First-principles data

silver aluminium diselenide (No. 156) / evGW0@r2SCAN / calculated bandgap energy 2.06 eV [experimental value: AgAlSe2 (I-42d): band gap 2.55 eV]
Cd1 Ge1 Se4 Zn1 (No. 82) / vdW-DF-cx (remark: doubtful: it includes the strain energy of another functional's geometry) / formation energy from the elements -0.42 eV atom⁻¹
B3 C1 Nb3 Ta1 (No. 8) / GGA-PBEsol / volume per atom 10.9 Å3/atom
Br1 Ca2 Cl1 O2 (No. 12) / optB88-vdW / hole effective mass (harmonic mean over directions) 2.631 m0
C49 hafnium disilicide, pressure: 4 GPa / GGA-PBEsol / lowest Γ-point phonon frequency excluding acoustic modes (imaginary reported as negative) 122.5 cm-1
Br5 Cs4 Ga1 (No. 79) / HSE06 / density 3.566 g/cm³ / mean nearest-neighbor separation 3.334 angstrom / unit-cell parameter a 11.30 angstrom / lattice constant c 7.304 angstrom / ⟨d⟩ from the Cs site to its 6 NNs 3.651 angstrom
α-elemental tin (No. 227), (001) in-plane biaxial strain of +4.5%, no out-of-plane cell relaxation / r²SCAN / calculated bandgap energy 0.00 eV [experimental value: unstrained Sn (α, Fd-3m): band gap 0.0 eV (300 K)]
NbP2 (P6/mmm) / LDA / near-Fermi-level density of states (DOS, window half-width ≈ 0.2 eV) 0.645 states/eV per atom / average vF 6.609 10⁵ m/s
Ba1 Ca1 Zn1 (No. 107) / GGA-PBEsol / direction-averaged ρλ 16.43 10⁻¹⁶ Ω m² / ρ0λ within the basal plane 15.35 10⁻¹⁶ Ω m² / ρ0λ along c 19.12 10⁻¹⁶ Ω m² / Poisson's ratio (Voigt–Reuss–Hill average) 0.223 / polycrystalline longitudinal sound velocity 3.137 km/s / shear sound speed (polycrystalline) 1.874 km/s
C2 Nb1 W1 (No. 25), in the unit cell of WMoC2 / MACE-MPA-0 (machine-learned potential) (remark: without LO-TO splitting) / highest Γ-point phonon frequency 662 cm-1
Br4 Li1 Na1 Sr1 (No. 8) / PET-OMAD-S (machine-learned potential) / formation energy from the elements -1.88 eV atom⁻¹
RbRhSe2 (R3m), on the lattice of RbRhS2 / r²SCAN / calculated bandgap energy 1.19 eV